First-principles data

mBEEF predicts that strontium manganese nitride (Sr3MnN3) [#176] (spins ferromagnetic) has a density of states within about 0.4 eV of the Fermi level of 0.401 states/eV per atom, a spin polarisation near the Fermi level of 65.57 % and a largest spin moment on one atom of 1.442 μB.
PET-OMAD-S (machine-learned potential) predicts that HfRh5 [Cmmm] (+0.5% biaxial strain in the (001) plane) has an energy relative to the unstrained cell of 0.773 meV/atom and a mean in-plane stress, positive in tension of 1.722 GPa.
HLE17 gives Cs2PdS2 [Immm] a calculated band gap of 1.39 eV.
HSE gives calcium scandium ruthenium oxide (Ca2ScRuO6) [#12] a volume of 11.9 Å³/atom.
DD-r²SCANH predicts that NaB6C [#38] (+2% biaxial strain in the (001) plane) (remark: doubtful: the k-points may have missed a band edge, or a crossing of bands) has a calculated band gap of 2.52 eV.
r²SCAN predicts that MgCd3Se3Te [Pmm2] has a reflectance at 589 nm of 31.51 %, a refractive index at 589 nm of 3.549, an extinction coefficient at 589 nm of 0.188, a refractive index at 193 nm of 1.471 and an extinction coefficient at 193 nm of 2.003.
r²SCAN gives scandium titanium bismuth phosphide (ScTi3Bi2P2) [#164] (P3m1 order with 2% unlike pairs) (remark: doubtful: a label or description may not fit the structure that was computed) a formation energy of -0.95 eV/atom.
r²SCAN gives intermetallic InGa2 [#139] (+3% biaxial strain in the (001) plane, other dimensions held) a density of states within about 0.2 eV of the Fermi level of 0.415 states/eV per atom and a mean Fermi velocity of 13.56 10⁵ m/s.
MACE-MPA-0 (machine-learned potential) predicts that intermetallic Ta5Rh [#12] has a lowest optical phonon at the zone centre (negative if imaginary) of 96.58 cm⁻¹.
GGA-PBEsol gives Mg2CuGaSe4 [I-4] a volume of 23.9 Å³/atom.
rev-vdW-DF2 gives intermetallic Hf4MoIr3 [#139] (remark: doubtful: it includes the strain energy of another functional's geometry) a formation energy of -0.87 eV/atom.
WC gives TaSbO5 [#26] an electron effective mass of 0.51 m_e.
HSE gives intermetallic TaRuFeTl [#216] a formation energy of 0.29 eV/atom.
MGGAC gives gallium aluminum arsenide (GaAl2As3) [#156] (+1.2% biaxial strain in the (0001) plane) an electron effective mass of 0.35 m_e.
r²SCAN+rVV10 gives ZrPt3Ge2Si2 [Pm] (on the lattice of ZrNi3Ge2Si2) a density of states within about 0.2 eV of the Fermi level of 0.367 states/eV per atom.
GGA-PBEsol gives LaSeF (lanthanum fluoride selenide) [#194] a lattice constant a of 4.176 Å, a lattice constant c of 8.123 Å, a density of 6.412 g/cm³, a mean distance to the nearest neighbour of 2.658 Å, a shortest distance from La to its first shell of neighbours of 2.411 Å and a longest distance from La to its first shell of neighbours of 2.411 Å. In experiments on it, a = 4.217, c = 8.188 Å.